Computed values

At the HISS level, tetragonal Ga$_{2}$CuAgSe$_{4}$ (I$\bar{4}$, #82) (6 GPa) shows a volume of 22 Å³/atom.
According to HSE, HgZn3Te4 (Amm2) (remark: without LO-TO splitting) has a highest zone-center phonon frequency of 173 cm-1.
At the GGA-PBEsol level, rhombohedral Al$_{2}$In$_{3}$NAs$_{4}$ (R3m, #160) (using the In$_{3}$Al$_{2}$NP$_{4}$ cell parameters) shows a density of states within about 0.2 eV of the Fermi level of 0.065 states/eV per atom.
According to GGA-PBEsol, Zr4SbC2As (P-6m2) has a formation energy of -1.0 eV/atom.
According to HSE, Ga5Al3Sb8 (R3m) has a computed smallest direct gap of 1.039 eV.
At the r²SCAN level, monoclinic Zn$_{4}$AsPN$_{6}$ (Cm, #8) ((010) in-plane biaxial strain of +2%) shows a static dielectric constant of 11.
At the PET-MAD-S 1.6+D3(BJ) (machine-learned potential) level, In2AlSb3 (P3m1) shows a formation energy of -0.2 eV/atom.
According to vdW-DF-cx, hexagonal potassium phosphide (P6$_{3}$/mmc, #194) ((0001) in-plane biaxial strain of +2.4%) has a volume of 36 Å³/atom.
At the r2SCAN+rVV10 level, Fe2Pd3Cu (P4/mmm) (on the lattice of Fe2Pd3Au) shows a density of states within about 0.2 eV of the Fermi level of 0.663 states/eV per atom, a spin polarisation near the Fermi level of -58.29 % and a largest spin moment on one atom of 3.359 μB.
According to GGA-PBEsol, AlGaNP (P1) (+1.5% uniaxial strain along [100]) has a lowest optical phonon at the zone centre (negative if imaginary) of 106.0 cm⁻¹.
At the rVV10 level, triclinic TlTeH (P$\bar{1}$, #2) ((100) in-plane biaxial strain of +1.6%) shows a volume of 30 Å³/atom.
According to GGA-PBEsol, tetragonal AlGaAg$_{2}$O$_{4}$ (I$\bar{4}$, #82) has a volume of 13 Å³/atom.
At the r²SCAN level, MgY2Li (P4mm) shows a density of states within about 0.2 eV of the Fermi level of 1.203 states/eV per atom, a mean Fermi velocity of 2.252 10⁵ m/s, a Drude plasma energy (mean over directions) of 2.993 eV, a Drude plasma energy (in the basal plane) of 3.203 eV, a Drude plasma energy (along c) of 2.521 eV and a resistivity times mean free path, ρλ (mean over directions) of 14.97 10⁻¹⁶ Ω m².
According to DFT-LDA, rhombohedral SnLi$_{2}$I$_{6}$ (R$\bar{3}$, #148) has a computed band gap of 1.0 eV.
At the r²SCAN level, GeBi2STe3 (R3m) shows a hole mass (harmonic mean over directions) of 0.173 m_e.
According to HSE, rhombohedral RuLaSrBaO$_{6}$ (R3, #146) (ε_[11$\bar{2}$0] = +3%, uniaxial) (remark: not the ground state) has a net magnetic moment of 0.3 μB/atom.
At the HSE level, Hf3ZrCN2 (I4mm) shows a formation energy of -1.3 eV/atom.
At the GGA-PBEsol level, tetragonal AlB$_{4}$N$_{5}$ (I$\bar{4}$m2, #119) (ε_[110] = -2%, uniaxial) shows a volume of 7 Å³/atom.
According to HISS, SnSi5 (I-4m2) (on the lattice of GeSi5) has a computed band gap of 0.9 eV.
At the r²SCAN level, Mn6MoW2 (Fmmm) (remark: doubtful) shows a density of 10.28 g/cm³, a mean distance to the nearest neighbour of 2.620 Å, a lattice constant a of 4.482 Å, a lattice constant b of 8.508 Å, a lattice constant c of 13.45 Å and a mean distance from Mo to its 14 nearest neighbours of 2.819 Å.
According to GGA-PBEsol, orthorhombic SnPSe (Immm, #71) has a formation energy of 0.0 eV/atom.
According to HSE, Bi2O2Te (I4/mmm) has a computed band gap of 0.3 eV.
Experimentally, In2CuAgSe4 (alloy, I-42d) has a band gap of 1.14 eV (film, optical absorption). According to HSEsol, tetragonal In$_{2}$CuAgSe$_{4}$ (I$\bar{4}$2m, #121) has a computed smallest direct gap of 0.505 eV.
At the SOGGA level, cubic InIr$_{7}$ (Fm$\bar{3}$m, #225) (remark: doubtful) shows a density of states within about 0.2 eV of the Fermi level of 0.769 states/eV per atom.
At the HSE level, tetragonal VTi$_{2}$Si$_{2}$ (P4/mbm, #127) (ε_[110] = -1%, uniaxial) shows a volume of 14 Å³/atom.
According to r²SCAN, rhombohedral ZnCdLi$_{2}$As$_{2}$ (R3m, #160) (using the Li$_{2}$CdZnP$_{2}$ cell parameters) has a mean distance to the nearest neighbour of 2.517 Å and a mean distance from the As site to its 8 nearest neighbours of 2.560 Å.
At the r²SCAN level, tetragonal Au$_{3}$SbSe$_{4}$ (I$\bar{4}$2m, #121) shows a density of 7.912 g/cm³, a mean distance to the nearest neighbour of 2.589 Å, a lattice constant a of 6.011 Å, a lattice constant c of 11.95 Å and a mean distance from the Au site to its 4 nearest neighbours of 2.583 Å.
At the r²SCAN level, tetragonal Hg$_{2}$CdMgS$_{4}$ (I$\bar{4}$2m, #121) shows a formation energy of -0.7 eV/atom.
According to GGA-PBEsol, trigonal Cd$_{3}$MgS$_{4}$ (P3m1, #156) (remark: without LO-TO splitting) has a highest zone-center phonon frequency of 355 cm-1.
According to GGA-PBEsol, Ti2NbGeSi5 (C2) has a density of states within about 0.2 eV of the Fermi level of 0.310 states/eV per atom, a shear modulus (Hill average) of 134.0 GPa, a Young's modulus (Hill average) of 314.8 GPa, a Poisson's ratio (Hill average) of 0.174, a longitudinal speed of sound in a polycrystal of 8.088 km/s and a transverse speed of sound in a polycrystal of 5.080 km/s.
When unstrained YPtSb (F-43m) is measured, the band gap is 0.16 eV (high-temperature resistivity). At the r²SCAN level, half-Heusler yttrium platinum antimonide (ε_[111] = -0.75%, uniaxial) shows a computed smallest direct gap of 0.425 eV.
At the RS-DDH level, rhombohedral AgSCO$_{3}$F$_{3}$ (R$\bar{3}$, #148) shows a computed band gap of 7.0 eV.